formula  symmetry  case  method  remark  result  measured
Al1 Ga1 In2 O6  P-6m2, No. 187  +2% biaxial strain in the (11-20) plane, other dimensions held  DFT (PBEsol)  without LO-TO splitting  maximum zone-center phonon frequency (no LO-TO splitting) 663 cm⁻¹  -
pre-perovskite lead titanate  -  -0.75% biaxial strain in the (110) plane  MACE-MPA-0 (machine-learned potential)  -  cell volume per atom 15.3 Å3/atom  unstrained PbTiO3 (I4/m): volume 14.65 Å³/atom (293 K, diffraction)
N8 Si5 Zr1  Pm, No. 6  -  AM05  doubtful: it includes the strain energy of another functional's geometry  formation energy -1.20 eV per atom  -
FeCoPtNi  Pmmm  -  RPBE  -  theoretical band gap E<sub>g</sub> 0.00 eV  -